{"formula": "YTaO4", "sg": "I-4m2", "case": "+1.6% biaxial strain in the (001) plane", "xc": "MACE-MPA-0+D3(BJ) (machine-learned potential)", "V/N [Å3/atom]": 15.2, "expt.": "unstrained YTaO4 (P2/c): volume 12.21 Å³/atom (diffraction)"}
{"formula": "ordered MgS0.5Se0.5", "sg": "#166", "xc": "vdW-DF", "remark": "without LO-TO splitting", "highest Γ-point phonon frequency [cm-1]": 344}
{"formula": "FeKSe2O8", "sg": "#150", "xc": "PBE+U", "unit cell dimension a [Å]": 5.310, "c-axis length [Å]": 8.164}
{"formula": "NiPd2PtSi4", "sg": "#6", "case": "pressurized to 4.5 GPa", "xc": "PBEsol", "V/N [Å3/atom]": 13.7}
{"formula": "Nb3HfO8", "sg": "#71", "case": "pressurized to 12 GPa", "xc": "LDA", "calculated bandgap energy [eV]": 0.00}
{"formula": "Ru3MoV2Si3", "sg": "#38", "xc": "r2SCAN+rVV10", "remark": "doubtful: it includes the strain energy of another functional's geometry", "E_form [eV atom⁻¹]": -0.45}
{"formula": "CuNi2Ru2", "sg": "#12", "case": "under biaxial strain of -1.6% in the (100) plane", "xc": "MACE-MPA-0 (machine-learned potential)", "E(ε) − E(0) [meV/atom]": 6.771, "mean biaxial stress (tension positive) [GPa]": -5.508}
{"formula": "NiCoGeSi", "sg": "#11", "case": "under biaxial strain of -4.5% in the (001) plane", "xc": "SevenNet-0 (machine-learned potential)", "V/N [Å3/atom]": 12.5}
{"formula": "HfZr4CN4", "sg": "R3m", "xc": "PBE", "E_form [eV atom⁻¹]": -1.61}
{"formula": "PtHfSi", "sg": "#216", "case": "+2% (110) biaxial strain, out-of-plane dimension fixed", "xc": "GW (G0W0 from PBE)", "calculated bandgap energy [eV]": 1.42}
{"formula": "Pt3Pd3CoMn", "sg": "#25", "case": "[010]–[100] shear strain: +4.5%", "xc": "PBE", "net spin moment [μ_B/atom]": 0.96}
{"formula": "Pt4P7Sb", "sg": "R3", "xc": "MACE-MPA-0 (machine-learned potential)", "bulk modulus [GPa]": 172}
{"formula": "Mn2CoFe", "sg": "#216", "xc": "PET-OMat-S (machine-learned potential)", "remark": "without LO-TO splitting", "highest Γ-point phonon frequency [cm-1]": 253}
{"formula": "Pt4NiCo3", "sg": "#229", "xc": "EAM (force field)", "remark": "without LO-TO splitting", "highest Γ-point phonon frequency [cm-1]": 252}
{"formula": "WCrO6", "sg": "Cmm2", "xc": "PBE", "density ρ [g/cm3]": 5.055, "average distance from each atom to its closest neighbor [Å]": 1.718, "unit cell dimension a [Å]": 10.65, "unit cell dimension b [Å]": 10.75, "c-axis length [Å]": 3.806, "mean bond length between the Cr site and its 3 nearest neighbours [Å]": 1.636}
{"formula": "Ni12Eu2SiP6", "sg": "#174", "xc": "PBE+U", "E_form [eV atom⁻¹]": -0.67}